Simulation summary

Within PBEsol, the (010) surface of K4HfCS6 (space group Imm2) (11.3 Å film) is found to have an ionization potential (IP) of 4.91 eV. Within PBEsol, substitutional arsenic on the phosphorus site in BP (space group Imm2, No. 44) ((110)-oriented, in-plane biaxial strain of -1.2%, 1 of 16 sites doped) (remark: doubtful) is found to have a substitution energy E_sub of 1.00 eV. The (100) surface of Hg2In (space group I4/mmm, No. 139) (9.2 Å slab) was studied in PBEsol, where its mean nearest-neighbour distance equals 3.134 angstrom, its slab thickness d between the centres of the outermost atoms equals 7.503 angstrom and its shortest nearest-neighbor distance equals 3.122 angstrom. Within HSE06@PBE, the (110) surface of AlN (space group F-43m, No. 216) (7.7 Å slab) is found to have a calculated minimum direct band gap of 3.984 eV. In the lab, AlN (F-43m) shows a smallest direct gap of 5.93 eV (film, spectroscopic ellipsometry). CaZrSi2 (space group Amm2, No. 38) was studied in MACE-MPA-0 (machine-learned potential), where its isotropic shear modulus μ (Hill approximation) equals 57.56 GPa, its Hill-averaged Young's modulus equals 139.7 GPa, its Poisson's ratio from the Hill-averaged bulk and shear moduli equals 0.213, its v_L (polycrystal) equals 6.353 km/s, its polycrystalline transverse sound velocity equals 3.836 km/s and its θ_D^el equals 465.9 K. Within r2SCAN, the (110) surface of TiAu4 (space group I4/m) (4.6 Å film) is found to have an E_surf of 1.16 J/m2. A neutral O vacancy (next to 2 Zr) in ZrNbO4 (space group P-4m2) (24-atom cell, from the pure elements) was studied in LDA (remark: doubtful: it includes the strain energy of another functional's geometry), where its energy of formation equals 5.86 eV. Mg3SeTe2 (space group C2/m, No. 12) was studied in r2SCAN, where its Se–neighbour distance averaged over the 6 closest atoms equals 2.817 angstrom.